Simulation summary

formula; space group; case; theory; remark; result; measured
YTaSe6; Pm; sheet, 2 layers; PBE+D3(BJ); -; density of states within about 0.2 eV of the Fermi level 0.243 states/eV per atom; -
NiSi (nickel monosilicide); No. 59; (001) facet, 4.7 Å film; DFT (PBE); doubtful; density of states within about 0.2 eV of the Fermi level 0.347 states/eV per atom; -
CSi2; P-3m1; (10-10) surface, 8.3 Å film; rev-vdW-DF2; -; density of states within about 0.2 eV of the Fermi level 0.252 states/eV per atom; -
InAu2Bi; P-6m2; (11-20) surface, 4.4 Å film; r2SCAN meta-GGA; doubtful; density of states within about 0.2 eV of the Fermi level 0.642 states/eV per atom; -
In6Al; -; (100) film, about 12 Å thick, with Cd for the outermost In; DFT (PBEsol); doubtful; density of states within about 0.2 eV of the Fermi level 0.416 states/eV per atom; -
C1 Ta1 V1; No. 156; (11-20) facet, 4.5 Å film; WC; -; density of states within about 0.2 eV of the Fermi level 0.906 states/eV per atom; -
Co2 Cu1; No. 12; -; DFT (PBEsol); -; "density of states within about 0.2 eV of the Fermi level 0.885 states/eV per atom; spin polarisation near the Fermi level -61.77 %; largest spin moment on one atom 1.631 μB"; -
rocksalt tantalum monocarbide; -; (110) facet, 7.8 Å film; r2SCAN meta-GGA; doubtful: the k-mesh, or the interpolation on it, may be too coarse; density of states within about 0.2 eV of the Fermi level 0.380 states/eV per atom; -
anti-CdI2-type dititanium oxide; No. 164; (11-20) facet, 8.9 Å film; PBE+U; -; density of states within about 0.2 eV of the Fermi level 0.707 states/eV per atom; -
Ta2NbC3; Immm; (001) surface, 9.4 Å film; r2SCAN meta-GGA; -; density of states within about 0.2 eV of the Fermi level 0.344 states/eV per atom; -
ZrPtSi2; Pmn21; (110) surface, 10.0 Å film; DFT (PBE); -; density of states within about 0.2 eV of the Fermi level 0.469 states/eV per atom; -
rocksalt zirconium monocarbide; -; (001) facet, 9.3 Å film; DFT (PBE); -; density of states within about 0.2 eV of the Fermi level 0.180 states/eV per atom; -
ordered Hf0.5Ti0.5Si; No. 11; (010) facet, 3.7 Å film; DFT (PBE); -; density of states within about 0.2 eV of the Fermi level 0.681 states/eV per atom; -
ordered PdGe0.5Si0.5; No. 31; (100) facet, 8.7 Å film; r2SCAN meta-GGA; -; density of states within about 0.2 eV of the Fermi level 0.392 states/eV per atom; -
Al2 Zn1; No. 164; -; r2SCAN+D4; -; "density of states within about 0.2 eV of the Fermi level 0.324 states/eV per atom; mean Fermi velocity 13.65 10⁵ m/s"; -
ordered Hf0.5Ti0.5MoSi2; No. 12; (100) facet, 6.3 Å film; r2SCAN meta-GGA; -; density of states within about 0.2 eV of the Fermi level 0.599 states/eV per atom; -
Fe1 Mn1 Ni2; No. 47; (110) facet, 8.0 Å film; DFT-LDA; not the ground state; "density of states within about 0.2 eV of the Fermi level 1.364 states/eV per atom; spin polarisation near the Fermi level -6.67 %; largest spin moment on one atom 3.481 μB"; -
N3 Nb1 Zr2; No. 71; -; DFT (PBEsol); -; density of states within about 0.2 eV of the Fermi level 0.348 states/eV per atom; -
Co1 Ru1; No. 166; (11-20) facet, 9.0 Å film; DFT (PBEsol); -; "density of states within about 0.2 eV of the Fermi level 1.486 states/eV per atom; spin polarisation near the Fermi level -14.48 %; largest spin moment on one atom 1.503 μB"; -
Al1 Mo2 N4 W1; No. 8; -; DFT (PBE); -; density of states within about 0.2 eV of the Fermi level 0.382 states/eV per atom; -
ordered Zr0.5Ti0.5Si; No. 31; (100) facet, 3.7 Å film; DFT (PBE); -; density of states within about 0.2 eV of the Fermi level 0.730 states/eV per atom; -
Cu2 Ge1 Se4; No. 121; (101) facet, 14.3 Å film; DFT (PBE); -; density of states within about 0.2 eV of the Fermi level 0.660 states/eV per atom; -
CoAl (cobalt aluminide); No. 166; (11-20) facet, 5.4 Å film; DFT-LDA; -; "density of states within about 0.2 eV of the Fermi level 1.049 states/eV per atom; spin polarisation near the Fermi level -48.28 %; largest spin moment on one atom 0.983 μB"; -
ordered Hf0.5Zr0.5; No. 187; (11-20) facet, 6.3 Å film; r2SCAN meta-GGA; doubtful; density of states within about 0.2 eV of the Fermi level 0.880 states/eV per atom; -
Co6 Ge6 Nb1; No. 191; (10-11) facet, 3.7 Å film; DFT (PBE); -; density of states within about 0.2 eV of the Fermi level 0.900 states/eV per atom; -
gamma′-TiCo3; -; (111) facet, 6.1 Å film; DFT (PBEsol); -; "density of states within about 0.2 eV of the Fermi level 1.111 states/eV per atom; spin polarisation near the Fermi level -55.02 %; largest spin moment on one atom 1.265 μB"; -
ε-Ti2N; P42/mnm; (001) surface, 6.0 Å film; r2SCAN meta-GGA; -; density of states within about 0.2 eV of the Fermi level 0.959 states/eV per atom; -
fct iron platinum; -; -; DFT-LDA; -; "density of states within about 0.2 eV of the Fermi level 0.711 states/eV per atom; mean Fermi velocity 4.574 10⁵ m/s; spin polarisation near the Fermi level -24.76 %; largest spin moment on one atom 2.766 μB"; ordered moment = 2.8 μB (for Fe, by neutron diffraction, on a bulk sample)
TiFeB2; Pmn21; -; AM05; not the ground state; "density of states within about 0.2 eV of the Fermi level 0.613 states/eV per atom; spin polarisation near the Fermi level 6.54 %; largest spin moment on one atom 1.195 μB"; -
As2 Fe1 K1 Mn1; No. 67; -; DFT (PBEsol); -; "density of states within about 0.2 eV of the Fermi level 0.645 states/eV per atom; spin polarisation near the Fermi level -44.20 %; largest spin moment on one atom 1.780 μB"; -
TiCrN2; P4/mmm; (110) surface, 6.3 Å film; r2SCAN meta-GGA; -; "density of states within about 0.2 eV of the Fermi level 0.161 states/eV per atom; spin polarisation near the Fermi level -23.87 %; largest spin moment on one atom 3.124 μB"; -
oP10-iron tetraboride; -; -; DFT (PBE); -; density of states within about 0.2 eV of the Fermi level 0.333 states/eV per atom; -